Benchmark for Cu2O(AsO4) (Pnnm)

Volume. Calculations give 12.76 Å³/atom with r2SCAN. Experiment gives 13.06 Å³/atom (diffraction).